In experiments on Fe2Ge3 (P-4c2), a = 5.585, c = 8.94 Å. Within HSE06, Fe$_2$Ge$_3$ (#116) is found to have a lattice parameter a of 5.725 Å and a cell length c of 9.111 Å.
BaLa$_2$In$_2$Se$_7$ (#55) was studied in r2SCAN, where its average volume per atom equals 28 Å³/atom.
CsCl-type RuGa was studied in OFR2, where its spin moment of ruthenium equals 0.00 μB.
Within r2SCAN, beta-K$_3$AlF$_6$ is found to have an E$_{coh}$ of 4.57 eV/atom.
As measured, RbAuI3 (C2/m) has a = 13.447, b = 7.873, c = 8.767 Å (single crystal, 200 K, single-crystal X-ray diffraction, on the paper's own axes). Within vdW-DF3-opt2, RbAuI$_3$ (#12) is found to have a lattice parameter a of 13.201 Å, a b-axis lattice constant of 7.883 Å, a cell length c of 8.591 Å and a lattice angle β of 118.26 °.
Within r2SCAN+D4, HoCoO3 (Pnma) is found to have an E$_{form}$ of -2.7 eV/atom.
In the lab, Mg0.75Cd0.25 (P63/mmc) shows a Debye temperature of 290 K. ordered Mg$_{0.75}$Cd$_{0.25}$ (#194) was studied in optB88-vdW, where its longitudinal sound velocity equals 4.26 km s⁻¹, its transverse elastic wave velocity equals 2.28 km s⁻¹ and its Debye temperature equals 272 K.
β-BeI$_2$ was studied in PBE0 (remark: it relaxed far from the starting structure), where its computed energy gap equals 5.9 eV.
Experiment gives PtS2 (P-3m1) a formation enthalpy of -26 kcal/mol (298 K). 1T-PtS2 (P-3m1) was studied in revPBE+D3, where its E$_{form}$ equals -0.4 eV/atom.
Experimentally, CdCr2Se4 (Fd-3m) has a static permittivity of 14.9 (spinel, 80 K). Within RPBE, spinel CdCr$_2$Se$_4$ is found to have a static k value of 15.
antifluorite Na$_2$O was studied in HSEsol, where its computed energy gap equals 3.5 eV.
When FeNi3 (Pm-3m) is measured, the ordered moment is 0.65 μB (for Ni, neutron diffraction). Within r2SCAN, L12 FeNi3 (Pm-3m) is found to have a spin moment of nickel of 0.82 μB.
In experiments on Co2MnSi (Fm-3m), the formation enthalpy is -169 kJ/mol (at 298 K, by direct synthesis calorimetry). Heusler Co$_2$MnSi (#225) was studied in BLYP, where its E$_{form}$ equals -0.3 eV/atom.
In experiments on Ti4Ni2O (Fd-3m), a = 11.328 Å (X-ray and neutron powder diffraction). Within r2SCAN+rVV10, eta-Ti$_4$Ni$_2$O is found to have a lattice parameter a of 11.246 Å.
Within r2SCAN+D3, perovskite KCuF$_3$ (#140) (remark: the highest polar mode's) is found to have a frequency of the q = 0 transverse optical mode of 498 cm-1.
When UAl3 (Pm-3m) is measured, a = 4.265 Å (powder, 293 K, X-ray diffraction). Within AM05, L12 UAl$_3$ is found to have a lattice parameter a of 4.208 Å.